Calculated properties

Crystal, Space group, measured, Method, Bulk modulus B0 [GPa]
ZnAlPS, R3m, -, r2SCAN, 83
Ca2MnNb2O8, C2/c, -, r2SCAN+U, 117
1T-ZrS₂, -, "bulk modulus 32.7 GPa (powder, synchrotron XRD without pressure medium)", r2SCAN+rVV10, 38
MgSnF₄, C2/c, -, r2SCAN, 73
C₁₉H₁₂CoN₄O₄, Cc, -, r2SCAN+rVV10, 20
VCrC2, R-3m, -, r2SCAN, 283
Bi2S6O21, P-1, -, r2SCAN+rVV10, 37
Ca₂LaRh₂, Immm, -, r2SCAN, 53